formula & space group & case & theory & remark & result & lab value \\
\hline
CuRuTaTi & F$\bar{4}$3m & -2.4% biaxial strain in the (001) plane & GGA-PBE & - & density 10.76 g/cc; avg. NN distance r$_{NN}$ 2.705 angstrom; minimum first-shell coordination distance d$_{min}$ of Cu 2.705 angstrom; largest Cu–ligand distance in the first coordination shell 2.705 angstrom; strain component in the direction normal to (001) 4.665 % & - \\
CaMg & Imma & - & MS2 & - & density of states N(E) averaged over approximately E$_{F}$ ± 0.4 eV 0.818 states/eV per atom & - \\
α-NaS & P-62m & at 0.5 GPa & PET-OMAD-S (machine-learned potential) & - & volume 21.8 Å³/atom & NaS (R-3m) at ambient pressure: volume = 26.23 Å³/atom (diffraction) \\
Bi$_{2}$FeO$_{6}$Sc & R3 & +6.75% shear strain between [11-20] and [0001] & r2SCAN+rVV10 & not the ground state & largest atomic spin magnetic moment 3.840 Bohr magnetons & - \\